DFT results

With LDA+SOC, we obtain for MoVSe2Te2 in P3m1 an electronic density of states near the Fermi level (within about 0.2 eV) of 0.335 states/eV per atom, a maximum site-projected spin moment of 0.731 μ_B and a largest magnitude of the atomic orbital moment μL of 0.001 μ_B. Calculations on θ-MnN (+1.6% (001) biaxial strain) with DFT (LDA) yield an electronic density of states near the Fermi level (within about 0.4 eV) of 0.565 states/eV per atom and a maximum site-projected spin moment of 3.009 μ_B. Experimentally, unstrained MnN (theta-MnN, tetragonally distorted NaCl type, I4/mmm) has an ordered moment of 3.3 μB (for Mn, 300 K, neutron powder diffraction). With SCAN, we obtain for Y3Sb2Se in P-3m1 an electronic density of states near the Fermi level (within about 0.2 eV) of 0.287 states/eV per atom. Calculations on MgYAu2Hg2 in P-3m1 with DFT-PBEsol yield a lowest zone-centre optic mode frequency (negative when imaginary) of 39.71 cm-1. Calculations on A15 Ti3Pt (pressurized to 3 GPa) with DFT (r2SCAN) (remark: without LO-TO splitting) yield a top zone-centre optical mode of 315 cm-1. Calculations on CdZn4Te5 in Imm2 with DFT-PBEsol yield an enthalpy of formation of -0.39 eV/atom. Calculations on gamma-CsPbI3 with MACE-MPA-0 (machine-learned potential) yield a volume of 48.7 Å³ per atom. In the lab, it shows a volume of 47.46 Å³/atom (295 K, diffraction). With DFT-PBEsol, we obtain for TaNbC in Cm a volume of 13.7 Å³ per atom. Calculations on LuScB2O6 in R-3 (ε_[0001] = +1%, uniaxial) with DFT-PBEsol yield a volume of 10.6 Å³ per atom. Calculations on In2AlGaP3As in Cm (+1% (010) biaxial strain) with DFT-PBEsol (remark: doubtful) yield an orientationally averaged electronic relative permittivity εr,∞ of 11.10 and a zero-frequency electronic refractive index (directional average) of 3.332. Calculations on In2SnPb in I-4m2 with DFT-PBEsol yield an electronic density of states near the Fermi level (within about 0.2 eV) of 0.535 states/eV per atom. Calculations on In2Al2SbAs3 in P-4m2 (ε_[001] = +1.5%, uniaxial) with hybrid DFT (HSE06) yield a theoretical band-gap energy of 0.95 eV. Calculations on ZnAlBS4 in I-4 with DFT-PBEsol yield a ΘD (elastic) of 419.4 K. Calculations on Sr3Ga2As4 in C2/m (lattice parameters set to Sr3In2As4 values) with DFT (r2SCAN) (remark: doubtful: the gap is so narrow that the bands may be crossed or inverted) yield a theoretical min. direct gap of 0.293 eV. Calculations on Ag2CdZrS4 in I-42m with hybrid DFT (HSE06) yield a theoretical min. direct gap of 2.551 eV. With DFT-PBEsol, we obtain for ZrZnGe2 in P4/nmm an elastic modulus C44 of 75.31 GPa, a Poisson's ratio (Voigt–Reuss–Hill average) of 0.248, a polycrystalline longitudinal sound velocity of 5.312 km s⁻¹, a S-wave velocity of the polycrystalline material of 3.074 km s⁻¹ and a ΘD (elastic) of 397.2 K. Calculations on V3MoSe2Te6 in P3m1 with SCAN+rVV10 yield an enthalpy of formation of -0.43 eV/atom. With hybrid DFT (HSE06), we obtain for Pb4SnS3Se2 in Imm2 (-1% (100) biaxial strain) a theoretical min. direct gap of 0.489 eV, an E_strained − E_unstrained of 1.815 meV per atom and an average in-plane normal stress (+ tensile, − compressive) of -1.078 GPa. With DFT (LDA), we obtain for Ba4BiP3O10 in P1 (remark: doubtful: it includes the strain energy of another functional's geometry) an enthalpy of formation of -2.61 eV/atom. With HSE06+D3(BJ), we obtain for SiTe in Cmc2_1 (remark: without LO-TO splitting) a top zone-centre optical mode of 547 cm-1. With OFR2, we obtain for Y2ScAg in P4mm a volume of 25.9 Å³ per atom. Calculations on Cs2Sr2PBi in P4mm with HSE12 yield a theoretical band-gap energy of 1.72 eV. With DFT (r2SCAN), we obtain for PdRh2Pt in I-4m2 an intrinsic resistivity at 300 K of 10.5 micro-ohm cm. Calculations on Pt3Rh in Cmmm with DFT (r2SCAN) yield an electron-phonon coupling strength λ of 0.650 and a mean free path of electrons at 300 K of 3.850 nm.